VZrS2Se2 in P-3m1
functional: WC
density of states within about 0.2 eV of the Fermi energy: 0.426 states/eV per atom
spin polarization near the Fermi level: 63.54 %
largest local magnetic moment (spin contribution): 1.298 μB

PtMoS4 in P-6m2
functional: DFT-PBE
density of states within about 0.2 eV of the Fermi energy: 0.521 states/eV per atom

Al6NbTi in C2/m, No. 12
functional: revPBE
density of states within about 0.2 eV of the Fermi energy: 0.327 states/eV per atom

Ti2VCu3 in P3m1, at 4 GPa
functional: AM05
density of states within about 0.2 eV of the Fermi energy: 0.898 states/eV per atom

Nb2S3Se in P3m1, No. 156
functional: MS2
density of states within about 0.2 eV of the Fermi energy: 0.860 states/eV per atom

S4Se2VW2, freestanding sheet
functional: DFT-PBE
density of states within about 0.2 eV of the Fermi energy: 0.395 states/eV per atom
spin polarization near the Fermi level: 0.96 %
largest local magnetic moment (spin contribution): 0.388 μB

CuGaO2 in P3m1, No. 156
functional: RPBE
density of states within about 0.2 eV of the Fermi energy: 0.398 states/eV per atom
mean carrier speed at the Fermi energy: 1.383 10⁵ m/s
spin polarization near the Fermi level: -24.27 %
largest local magnetic moment (spin contribution): 0.121 μB

GaSe in Fm-3m, No. 225
functional: RPBE+D3
density of states within about 0.2 eV of the Fermi energy: 0.433 states/eV per atom
mean carrier speed at the Fermi energy: 9.347 10⁵ m/s
ΔE (vs. P63mc phase): 186.1 meV/atom

Ag3Cd in P63/mmc, No. 194, ε_[0001] = +0.75%, uniaxial
functional: DFT-PBE
density of states within about 0.2 eV of the Fermi energy: 0.228 states/eV per atom
strain energy Es: 0.462 meV/atom
uniaxial stress (+ tensile, − compressive): 1.208 GPa

HfMo3N4 in P-3m1, -4.5% biaxial strain in the (0001) plane
functional: DFT-r2SCAN
density of states within about 0.2 eV of the Fermi energy: 0.323 states/eV per atom
strain energy Es: 89.99 meV/atom
mean in-plane stress σ∥ (positive = tensile): -32.93 GPa

alpha-Sn in Fd-3m
functional: vdW-DF2
remark: doubtful
density of states within about 0.2 eV of the Fermi energy: 0.176 states/eV per atom

rock-salt AsGa in Fm-3m, No. 225, at the lattice parameters of AlAs
functional: PW91
density of states within about 0.2 eV of the Fermi energy: 0.547 states/eV per atom
mean carrier speed at the Fermi energy: 9.361 10⁵ m/s

AuCu3-type Sn3Th, (001) plane strained biaxially by -2%
functional: rSCAN
density of states within about 0.2 eV of the Fermi energy: 0.656 states/eV per atom
mean carrier speed at the Fermi energy: 6.204 10⁵ m/s
mean in-plane stress σ∥ (positive = tensile): -1.258 GPa

CsCl-type AlTi
functional: DFT-PBEsol
density of states within about 0.2 eV of the Fermi energy: 1.167 states/eV per atom
mean carrier speed at the Fermi energy: 2.740 10⁵ m/s
unscreened plasma energy averaged over polarisation directions: 4.326 eV
⟨ρλ⟩ (orientational average): 8.260 10⁻¹⁶ Ω m²

WMoAs2I2 in P-6m2, on the lattice of WMoP2I2
functional: DFT (LDA)
density of states within about 0.2 eV of the Fermi energy: 0.644 states/eV per atom

rutile-type F2Fe, at the lattice parameters of MnF2
functional: AM05
density of states within about 0.2 eV of the Fermi energy: 1.672 states/eV per atom
spin polarization near the Fermi level: -100 %
largest local magnetic moment (spin contribution): 3.699 μB
measured: unstrained F2Fe (rutile, P42/mnm): ordered moment = 3.93 μB (single crystal, for Fe, high-energy nonresonant magnetic x-ray diffraction)